CAM-B3LYP+SOC run on monoclinic ordered CdSe0.75Te0.25 (space group Pm) finished: calculated widest DOS gap near the Fermi level EF = 3.351 eV, calculated gap between the highest occupied and lowest unoccupied levels = 3.351 eV
DFT (LDA) run on orthorhombic Ag3AsS4 (space group Pmn21), Ge replacing As (Ge_As), site fraction 1/4 (remark: doubtful) finished: calculated widest DOS gap near the Fermi level EF = 0.793 eV
DD-r2SCANH run on Sr6HfO8 (space group Fm-3m), Br substituting for O (6-fold site), 12.5% Br finished: calculated widest DOS gap near the Fermi level EF = 2.418 eV, calculated gap between the highest occupied and lowest unoccupied levels = 1.576 eV, net magnetic moment of the simulation cell (spin only) = 1 μB, maximum atom-resolved spin moment = 0.021 μB
DFT-PBEsol run on rhombohedral GaLaO3 (space group R-3c), Sb replacing Ga (Sb_Ga), site fraction 1/6 finished: calculated widest DOS gap near the Fermi level EF = 1.747 eV, calculated gap between the highest occupied and lowest unoccupied levels = 1.747 eV; vs lab value: undoped GaLaO3 (orthorhombic perovskite, Pnma): band gap = 4.4 eV
DFT-HSE06 run on orthorhombic ordered PbSe0.5Te0.5 (space group Pmm2), P replacing Se (P_Se), site fraction 1/8 finished: calculated widest DOS gap near the Fermi level EF = 0.783 eV, calculated gap between the highest occupied and lowest unoccupied levels = 0.000 eV; vs lab value: undoped PbSe0.5Te0.5 (alloy, Fm-3m): band gap = 0.3 eV (300 K, optical gap)
DFT-HSE06 run on CaMn2NAs (space group Cmcm), neutral Ca interstitial, 30-atom cell finished: calculated widest DOS gap near the Fermi level EF = 0.988 eV, calculated gap between the highest occupied and lowest unoccupied levels = 0.143 eV, net magnetic moment of the simulation cell (spin only) = 0.000 μB, maximum atom-resolved spin moment = 4.036 μB
DD-PBE0 run on orthorhombic MgGeN2, Si replacing Ge (Si_Ge), site fraction 1/8 finished: calculated widest DOS gap near the Fermi level EF = 4.844 eV, calculated gap between the highest occupied and lowest unoccupied levels = 4.844 eV; vs lab value: MgGeN2 (Pna21): band gap = 4.28 eV (film, optical transmittance)
r2SCAN0 run on orthorhombic GaLaOS2 (space group Pbcm) finished: calculated widest DOS gap near the Fermi level EF = 4.014 eV, calculated gap between the highest occupied and lowest unoccupied levels = 4.014 eV; vs lab value: band gap = 3.0 eV (diffuse reflectance)
RS-DDH run on cubic Hf3La2O9 (space group I23), Sc replacing Hf (Sc_Hf), site fraction 1/6 finished: calculated widest DOS gap near the Fermi level EF = 3.251 eV, net magnetic moment of the simulation cell (spin only) = 1 μB, maximum atom-resolved spin moment = 0.379 μB
LC-ωPBE run on trigonal ordered ZnSe0.25Te0.75 (space group P3m1) finished: calculated widest DOS gap near the Fermi level EF = 6.051 eV, calculated gap between the highest occupied and lowest unoccupied levels = 6.051 eV
HSE06+D3(BJ) run on Hf2Sn2S5Se3 (space group Pm), neutral Se vacancy (site 3 of 3), 24-atom cell (remark: doubtful: a hybrid seldom loses a moment, so this one has probably kept a false state from its start) finished: calculated widest DOS gap near the Fermi level EF = 1.403 eV, calculated gap between the highest occupied and lowest unoccupied levels = 0.043 eV, net magnetic moment of the simulation cell (spin only) = 0.000 μB, maximum atom-resolved spin moment = 0.040 μB
DFT-HSE06 run on triclinic Al2Ga5As2Sb5 (space group P1), neutral As on the Sb site (As_Sb) (site 2 of 5), calculated in a cell of 28 atoms finished: calculated widest DOS gap near the Fermi level EF = 0.772 eV, calculated gap between the highest occupied and lowest unoccupied levels = 0.772 eV
DFT-r2SCAN run on GaAl6P7 (space group R3) finished: calculated widest DOS gap near the Fermi level EF = 1.923 eV, calculated gap between the highest occupied and lowest unoccupied levels = 1.923 eV
r2SCAN+D4 run on trigonal Ag3FrS2 (space group P-3m1), neutral interstitial Ag (Ag_i), calculated in a cell of 36 atoms (remark: doubtful: the moment doesn't fit the electron count, so bands are partly filled on this k-mesh) finished: calculated widest DOS gap near the Fermi level EF = 1.077 eV, calculated gap between the highest occupied and lowest unoccupied levels = 0.000 eV
DFT-HSE06 run on IrP2 (space group P21/c), Sb substituting for P (site 2 of 2), 12.5% Sb finished: calculated widest DOS gap near the Fermi level EF = 0.926 eV, calculated gap between the highest occupied and lowest unoccupied levels = 0.926 eV; vs lab value: undoped IrP2 (P21/c): optical gap = 1.1 eV (298 K)
DFT-HSE06 run on CaSr2I6, atomically thin sheet finished: calculated widest DOS gap near the Fermi level EF = 5.262 eV, calculated gap between the highest occupied and lowest unoccupied levels = 5.262 eV
DFT-HSE06 run on scheelite-type CaMoO4 (space group I41/a) finished: calculated widest DOS gap near the Fermi level EF = 4.860 eV, calculated gap between the highest occupied and lowest unoccupied levels = 4.860 eV; vs lab value: band gap = 4.5 eV (tetragonal scheelite, single crystal, optical absorption)
DFT-HSE06 run on monoclinic BaTeO4 (space group P21/c) finished: calculated widest DOS gap near the Fermi level EF = 4.336 eV, calculated gap between the highest occupied and lowest unoccupied levels = 4.336 eV
DFT-HSE06 run on rhombohedral AlLaO3 (space group R-3c), Ta replacing Al (Ta_Al), site fraction 1/8 finished: calculated widest DOS gap near the Fermi level EF = 4.186 eV, calculated gap between the highest occupied and lowest unoccupied levels = 0.811 eV, net magnetic moment of the simulation cell (spin only) = 2 μB; vs lab value: undoped AlLaO3 (R-3c): band gap = 5.6 eV (single crystal, optical measurement)
DFT-HSE06 run on monoclinic Cd5PbS6 (space group Pm), P replacing S (P_S) (site 1 of 6), site fraction 1/12 finished: calculated widest DOS gap near the Fermi level EF = 1.329 eV, calculated gap between the highest occupied and lowest unoccupied levels = 0.000 eV, net magnetic moment of the simulation cell (spin only) = 1 μB, maximum atom-resolved spin moment = 0.130 μB
evGW0@r2SCAN run on orthorhombic FeAs2O (space group Pmc21) (remark: doubtful: the step to a band edge, which was taken from another method's bands, may not hold here) finished: calculated widest DOS gap near the Fermi level EF = 0.745 eV
DFT-HSE06 run on BeSiP2 (space group I-42d), S substituting for P, 1 in 32 finished: calculated widest DOS gap near the Fermi level EF = 1.734 eV, calculated gap between the highest occupied and lowest unoccupied levels = 0.000 eV
RS-DDH run on H2MnAsO5 (space group C2/c) (remark: not the ground state) finished: calculated widest DOS gap near the Fermi level EF = 4.071 eV, calculated gap between the highest occupied and lowest unoccupied levels = 4.071 eV, maximum atom-resolved spin moment = 3.484 μB
HISS run on Ag4TeO4S (space group P213) finished: calculated widest DOS gap near the Fermi level EF = 2.225 eV, calculated gap between the highest occupied and lowest unoccupied levels = 2.225 eV
DFT-HSE06 run on triclinic CuBaSbSe3 (space group P-1), Sn replacing Sb (Sn_Sb), site fraction 1/6 finished: calculated widest DOS gap near the Fermi level EF = 1.264 eV, calculated gap between the highest occupied and lowest unoccupied levels = 0.000 eV
DFT-HSE06 run on Pb3CdSeTe3 (space group Amm2), Al substituting for Pb (next to 2 Se and 4 Te), 1 in 12 finished: calculated widest DOS gap near the Fermi level EF = 0.397 eV, calculated gap between the highest occupied and lowest unoccupied levels = 0.000 eV
r2SCAN+D3(BJ) run on monoclinic TiS3 (space group P21/m), Al replacing Ti (Al_Ti), site fraction 1/8 (remark: doubtful: the moment doesn't fit the electron count, so bands are partly filled on this k-mesh) finished: calculated widest DOS gap near the Fermi level EF = 0.402 eV, calculated gap between the highest occupied and lowest unoccupied levels = 0.000 eV; vs lab value: TiS3 (P21/m): optical gap = 1.07 eV (at an unstated temperature, from the photocurrent's spectrum, on interconnected ribbons)
BLYP run on β-Si3N4 (space group P63/m), Pb substituting for Si, 4.17% Pb finished: calculated widest DOS gap near the Fermi level EF = 2.840 eV, calculated gap between the highest occupied and lowest unoccupied levels = 2.840 eV; vs lab value: undoped Si3N4 (γ, spinel, Fd-3m): band gap = 5.05 eV (direct)
DFT-HSE06 run on tetragonal AlCuBr4 (space group P-42c) finished: calculated widest DOS gap near the Fermi level EF = 3.950 eV, calculated gap between the highest occupied and lowest unoccupied levels = 3.950 eV; vs lab value: optical gap = 4.39 eV (powder, diffuse reflectance onset)
DFT-HSE06 run on tetragonal MgLiBN2 (space group I-4m2), S replacing N (S_N), site fraction 1/18 finished: calculated widest DOS gap near the Fermi level EF = 3.483 eV, calculated gap between the highest occupied and lowest unoccupied levels = 0.000 eV
GW (G0W0 from PBEsol) run on WN2 (space group Fd-3m) finished: calculated widest DOS gap near the Fermi level EF = 1.327 eV, calculated gap between the highest occupied and lowest unoccupied levels = 1.327 eV
r2SCAN-L run on orthorhombic Al2In5Sb7 (space group Imm2), As replacing Sb (As_Sb) (site 3 of 4), site fraction 1/14 finished: calculated widest DOS gap near the Fermi level EF = 0.345 eV, calculated gap between the highest occupied and lowest unoccupied levels = 0.345 eV